Simulation summary

* orthorhombic Ag$_{2}$NiSn (space group Pmm2): SevenNet-0 (machine-learned potential) cell volume per atom 17 Å³ per atom
* monoclinic TiNbMo$_{4}$ (space group P2/m): DFT (PBE) cell volume per atom 16 Å³ per atom
* tetragonal Hf$_{2}$RuNi (space group P4/mmm), (001) in-plane biaxial strain of +1%: DFT (PBE) cell volume per atom 17 Å³ per atom
* orthorhombic ordered W$_{0.5}$Mo$_{0.5}$O$_{3}$ (space group Pmm2), (010) in-plane biaxial strain of +0.5%: DFT (PBE) cell volume per atom 15 Å³ per atom
* tetragonal InGaPAs (space group P-4m2), (110) in-plane biaxial strain of -1.2%: DFT (PBE) cell volume per atom 25 Å³ per atom
* 1T-HfS$_{2}$: PBE+D3(BJ) cell volume per atom 22 Å³ per atom
* VBGe2 (space group P3m1): DFT (PBEsol) cell volume per atom 15 Å³ per atom
* CuAu-I ordered InGaAs2 (space group P-4m2), at 3 GPa: revTPSS cell volume per atom 25 Å³ per atom
* monoclinic ordered PdSi$_{0.5}$Ge$_{0.5}$ (space group P2$_{1}$), -1% uniaxial deformation along [010]: DFT (r2SCAN) (remark: doubtful: it relaxed to a cell whose proportions differ from the given one's by over 8%) cell volume per atom 16 Å³ per atom
* trigonal Ta$_{3}$Nb$_{3}$C$_{2}$N$_{4}$ (space group P-3m1): MACE-MPA-0 (machine-learned potential) cell volume per atom 11 Å³ per atom
* tetragonal ordered Zr$_{0.5}$Hf$_{0.5}$Se$_{2}$ (space group P4/mmm): DFT (PBEsol) cell volume per atom 23 Å³ per atom
* BiAlO3 (space group R3m), +1% biaxial strain in the (0001) plane: DFT-LDA cell volume per atom 11 Å³ per atom
* NaMoSO (space group R3m), +1% biaxial strain in the (0001) plane: r2SCAN+D3(BJ)-ATM cell volume per atom 14 Å³ per atom
* monoclinic In$_{3}$Ga$_{5}$TeSe$_{7}$ (space group Cm): MACE-MPA-0+D3(BJ) (machine-learned potential) cell volume per atom 27 Å³ per atom
* orthorhombic ordered AlP$_{0.5}$As$_{0.5}$ (space group Pmn2$_{1}$): PBE+D3(BJ) cell volume per atom 22 Å³ per atom
* TiO2 (space group P42/nmc), at 6 GPa: SevenNet-0+D3(BJ) (machine-learned potential) cell volume per atom 9 Å³ per atom [expt.: TiO2 (P42/mnm) at ambient pressure: volume = 10.39 Å³/atom (300 K, diffraction)]
* cubic K2WAgBr6 (space group Fm-3m, no. 225): PET-MAD-S 1.6 (machine-learned potential) cell volume per atom 31 Å³ per atom
* Ba2Ti2Co2As4O (space group I4/mmm), +2.4% biaxial strain in the (001) plane: DFT (PBE) cell volume per atom 20 Å³ per atom
* monoclinic ZrGeSi$_{2}$O$_{8}$ (space group P2/m): DFT (PBE) cell volume per atom 10 Å³ per atom
* trigonal HgS (space group P3$_{1}$21), P = 1 GPa: optB88-vdW cell volume per atom 22 Å³ per atom [expt.: HgS (P3221) at ambient pressure: volume = 23.55 Å³/atom (diffraction)]
* LiAgTaNbO6 (space group R3): DFT (PBEsol) cell volume per atom 11 Å³ per atom
* PbRe2O6 (space group R-3m), -2.4% uniaxial strain along [0001]: PET-MAD-S 1.6 (machine-learned potential) cell volume per atom 13 Å³ per atom
* tetragonal AgCrF$_{3}$ (space group I4/mcm), ferromagnetic: DFT-LDA cell volume per atom 12 Å³ per atom
* orthorhombic BiNbTe4 (space group Imma, no. 74): PET-OMAD-S (machine-learned potential) cell volume per atom 32 Å³ per atom